Simulation summary

Ba₄RhAsBr₂ (P2/m, #10)
functional: r2SCAN
energy of formation: -1.56 eV per atom

TaMo₅Ir₂ (P-4m2, #115)
functional: r2SCAN
energy of formation: -0.18 eV per atom

RuCuBi₂O₆ (R3, #146)
functional: PBEsol
remark: not the ground state
energy of formation: -1.00 eV per atom

BaAu₂Ge₂ (I4/mmm, #139)
functional: LDA
energy of formation: -0.55 eV per atom

bismuth oxyselenide (Bi₂O₂Se) (I4/mmm, #139)
functional: PBEsol
energy of formation: -1.05 eV per atom
observed: formation enthalpy = -438 kJ/mol, or -0.907 eV per atom (give or take 0.035, at 298 K, from decomposition pressures)

Zr₂PdIn (P4/mmm, #123)
functional: LDA
energy of formation: -0.55 eV per atom

SrYAl₂Ga₂ (Imm2, #44)
functional: SevenNet-l3i5 (machine-learned potential)
energy of formation: -0.44 eV per atom

LaScAu₂O₆ (P2/m, #10)
functional: rMS-RPBEl
remark: doubtful: it includes the strain energy of another functional's geometry
energy of formation: -1.57 eV per atom

ZrTi3O2S2 (P3m1)
functional: r2SCAN
energy of formation: -1.99 eV per atom

Zr₂Zn₂GaSn (P-6m2, #187)
functional: HSE06
energy of formation: -0.42 eV per atom

Au₄SbPBi₂ (I-4, #82)
functional: HSE06
energy of formation: 0.13 eV per atom

ZnSc₄C₂S (P-6m2, #187)
functional: HSE06
remark: doubtful: it includes the strain energy of another functional's geometry
energy of formation: -0.97 eV per atom